Compound  Symmetry  System  Theory  Remark  Result  experiment
WGeC2  P3m1  -  r2SCAN meta-GGA  -  calculated Eg 0.00 eV  -
cubic perovskite CsHgF3  -  pressurized to 2.5 GPa  DFT (PBEsol)  -  average electron effective mass 0.32 m0  -
tetragonal Ti2Li  I4/mmm  -  PBE+SOC  -  density of states N(E) averaged over approximately EF ± 0.2 eV 0.774 states/eV per atom; average vF 3.045 10⁵ m/s  -
body-centered cubic niobium  -  pressurized to 3 GPa  DFT (PBEsol)  -  λep 1.372; electronic mean free path at T = 300 K 2.834 nm  Nb (bcc, Im-3m) at ambient pressure: electron–phonon coupling constant = 1.04 (tunnelling, proximity electron tunneling spectroscopy)
tetragonal InCu  P4/nmm  fixed TiCu cell  DFT (PBEsol)  -  bulk resistivity × MFP, basal plane 8.162 10⁻¹⁶ Ω m²; c-axis resistivity scaling figure of merit (ρ0λ) 10.08 10⁻¹⁶ Ω m²  -
KYS2  R-3m  -0.75% biaxial strain in the (0001) plane  DFT (PBEsol)  -  mean atomic volume 24.7 Å³/atom  unstrained KYS2 (R-3m): volume = 25.54 Å³/atom (293 K, diffraction)
tetragonal YCo2Si2  I4/mmm  -  PET-OMAD-S (machine-learned potential)  -  elastic constant C44 112.9 GPa; isotropic Poisson ratio (VRH) 0.227; aggregate compressional wave velocity VP 6.758 km/s; isotropic aggregate VS 4.018 km/s; Debye temperature from elastic constants 547.0 K  -
cubic AgCuAl  F-43m  -  DFT (PBEsol)  -  lowest zone-centre optic mode frequency (negative when imaginary) 174.1 cm^-1; λep 0.478; electronic mean free path at T = 300 K 12.30 nm  -
hexagonal Ag2O  P-3m1  -  PET-MAD-S 1.6 (machine-learned potential)  -  mean atomic volume 14.2 Å³/atom  Ag2O (Pn-3m): volume = 17.50 Å³/atom (diffraction)
cubic LiMgRhSn  F-43m  -  r2SCAN meta-GGA  -  density of states N(E) averaged over approximately EF ± 0.2 eV 0.390 states/eV per atom; average vF 8.192 10⁵ m/s  -
hexagonal Li3As (lithium arsenide)  P63/mmc  -  DFT (PBEsol)  -  elastic constant C13 2.78 GPa; elastic constant C33 94.76 GPa; elastic constant C44 22.16 GPa; isotropic Poisson ratio (VRH) 0.165; aggregate compressional wave velocity VP 5.575 km/s; isotropic aggregate VS 3.532 km/s  -
rock-salt barium telluride  -  -1% (110) biaxial strain  DFT-LDA  doubtful  average electron effective mass 0.34 m0  -
rock-salt BaS  Fm-3m  -1% biaxial strain in the (001) plane  DFT (PBEsol)  -  mean atomic volume 31.3 Å³/atom  unstrained BaS (Fm-3m): volume = 32.58 Å³/atom (diffraction)
B1 potassium chloride  -  pressurized to 8 GPa  PET-OMAD-S (machine-learned potential)  -  bulk modulus K 55 GPa  KCl (sylvite, Fm-3m) at ambient pressure: bulk modulus = 18.1 GPa (single crystal, 298 K, adiabatic)
osbornite (titanium nitride)  -  pressurized to 7.5 GPa  PET-OMAD-S (machine-learned potential)  without LO-TO splitting  highest optical phonon frequency at Γ 555 cm^-1  -
bcc silver  -  -  r2SCAN meta-GGA  -  mean atomic volume 17.5 Å³/atom  Ag (Fm-3m): volume = 17.05 Å³/atom (293 K, diffraction)
gamma-CuTi-type ZrAg  -  uniaxially strained by +1.2% along [110]  DFT (PBEsol)  -  mean strain normal to the load axis -0.347 %  -
trigonal TaWMoP3  P3m1  -  DFT (PBE)  -  ΔHf -0.66 eV per atom  -
half-Heusler ScNiSb  F-43m  +1% (111) biaxial strain  PET-OMat-S (machine-learned potential)  -  elastic strain energy 2.427 meV per atom; average in-plane stress (σxx + σyy)/2 (tensile > 0) 1.965 GPa  -
3C-silicon carbide  -  uniaxially strained by +0.8% along [110]  GFN1-xTB (tight binding)  -  hole conductivity effective mass (directional harmonic mean) 0.724 m0; elastic strain energy 0.782 meV per atom; applied uniaxial stress (σ > 0 for tension) 2.786 GPa  unstrained SiC (3C, F-43m): hole mass = 0.45 m_e
rhombohedral ordered Hg0.5Zn0.5Se  R3m  -  optB88-vdW  -  lowest zone-centre optic mode frequency (negative when imaginary) 41.53 cm^-1  -
trigonal Cu2RhAg  P3m1  -  r2SCAN meta-GGA  without LO-TO splitting  highest optical phonon frequency at Γ 248 cm^-1  -
tetragonal NbWRhAl  P4mm  -  r2SCAN meta-GGA  -  density of states N(E) averaged over approximately EF ± 0.2 eV 0.726 states/eV per atom; average vF 3.102 10⁵ m/s; direction-averaged ωp 4.162 eV; basal-plane Drude plasma energy ħω_p 4.643 eV; Drude plasma frequency for light polarized along c 2.976 eV; ⟨ρλ⟩ (orientational average) 11.15 10⁻¹⁶ Ω m²  -
CaCAs2  R-3m  -  SevenNet-l3i5 (machine-learned potential)  doubtful: it relaxed to a cell whose proportions differ from the given one's by over 8%; without LO-TO splitting  highest optical phonon frequency at Γ 924 cm^-1  -